Computed values

According to DFT-PBE, a nanosheet of GaAsP2 (+1.5% uniaxial strain along a shortest lattice vector) (remark: doubtful) has a VBM depth below vacuum of 5.68 eV. According to DFT-PBEsol, cadmium tin oxide (CdSnO3) in C2/m (remark: doubtful) has a harmonic average of the effective mass of holes over crystal directions of 1.268 m_0. At the rigid-ion Morse (force field) level, zircon (ZrSiO4) (+1.5% biaxial strain in the (100) plane) shows a mean atomic volume of 11.2 A^3/atom. Experiment gives unstrained ZrSiO4 (I41/amd) a volume of 10.86 Å³/atom (diffraction). According to MACE-MPA-0+D3(BJ) (machine-learned potential), magnesium gallium aluminum oxide (Mg2GaAl3O8) in Cm has an E_f of -2.81 eV atom⁻¹. At the DFT-PBE level, zirconium tantalum carbide (ZrTa4C5) in R-3m (-2% biaxial strain in the (0001) plane) shows a mean atomic volume of 11.2 A^3/atom. According to optB88-vdW, TiSiC2 in R3m (+2% biaxial strain in the (0001) plane) has a harmonic average of the effective mass of holes over crystal directions of 1.387 m_0, a strain energy of 10.92 meV per atom and an average in-plane normal stress (+ tensile, − compressive) of 7.012 GPa. According to DFT-PBE, Hf3CrC2N2 in P4mm (+1% biaxial strain in the (001) plane) has a magnetic moment per atom of 0.36 μB per atom. At the DFT (LDA) level, Na6ZnSn2 in C2/m (-2.4% biaxial strain in the (010) plane) shows a density of states N(E) averaged over approximately E_F ± 0.2 eV of 0.087 states/eV per atom, a strain energy of 4.460 meV per atom and an average in-plane normal stress (+ tensile, − compressive) of -1.270 GPa.